{"formula": "monoclinic NaO8P2Sb", "sg": "C2/m", "xc": "DD-r2SCANH with spin-orbit coupling", "energy by which the lowest direct gap exceeds the band gap with the DD-r2SCANH functional [eV]": 0.23}
{"formula": "orthorhombic Co2InY", "sg": "Pmma", "xc": "r²SCAN", "lowest energy change on exchanging the positions of two dissimilar atoms [eV]": 1.23}
{"formula": "ilmenite-type GeO3Zn", "sg": "R-3", "xc": "r²SCAN", "theoretical lowest direct bandgap [eV]": 3.36}
{"formula": "orthorhombic C2TiV2", "sg": "Immm", "case": "(010)-oriented surface", "xc": "PBEsol", "E_surf [J/m^2]": 2.48}
{"formula": "rhombohedral AlN2Ti", "sg": "R-3m", "case": "(10-14)-oriented surface", "xc": "r²SCAN", "E_surf [J/m^2]": 1.51}
{"formula": "double perovskite Ba2O6WZn", "case": "(111)-oriented surface, slab: large", "xc": "the study of adsorption in BEEF-vdW (on RPBE's structures)", "Bayesian error estimate for the OH adsorption energy (BEEF-vdW) [eV]": 0.30}
{"formula": "trigonal Ge2Te3", "sg": "P-31m", "xc": "r2SCAN+D4", "formation enthalpy [eV/atom]": -0.03}
{"formula": "orthorhombic MnPd5", "sg": "Cmmm", "xc": "r²SCAN", "rigidity modulus [GPa]": 62, "Young's modulus E [GPa]": 166}
{"formula": "cubic Al31InN32", "sg": "P-43m", "xc": "r²SCAN", "bulk modulus K [GPa]": 208}
{"formula": "thortveitite-type Cd2O7V2", "xc": "HSE06", "theoretical lowest direct bandgap [eV]": 4.20, "bandgap calculated with spin–orbit coupling (SOC) [eV]": 3.95}
{"formula": "hexagonal AlCuY", "sg": "P-62m", "xc": "r²SCAN", "V/N [Å³ per atom]": 19.0}
{"formula": "tetragonal AlNi3Pt4", "sg": "I4/mmm", "case": "(112)-oriented surface", "xc": "r²SCAN", "work function φ [eV]": 4.71}
{"formula": "ScPtZn2", "sg": "Pmmn", "xc": "r²SCAN", "bulk modulus K [GPa]": 121}
{"formula": "tetragonal CuLaOSe", "sg": "P4/nmm", "case": "(102)-oriented surface", "xc": "r²SCAN", "ionization potential (IP) [eV]": 3.65}
{"formula": "tetragonal FeGaGe", "sg": "I4mm", "xc": "r²SCAN", "D_calc [g/cm^3]": 8.08, "E_hull (compound itself excluded from the hull) [meV atom⁻¹]": 209, "cohesion energy [eV/atom]": 3.66, "DOS at the Fermi level [per eV per atom]": 0.21}
{"formula": "tetragonal BaLa2O5Zn", "sg": "I4/mcm", "xc": "an optimally tuned hybrid with spin-orbit coupling", "theoretical bandgap [eV]": 5.17, "observed": "optical gap = 4.7 eV (roughly, from a Tauc plot for an indirect gap, at an unstated temperature, by diffuse reflectance, on a powder)"}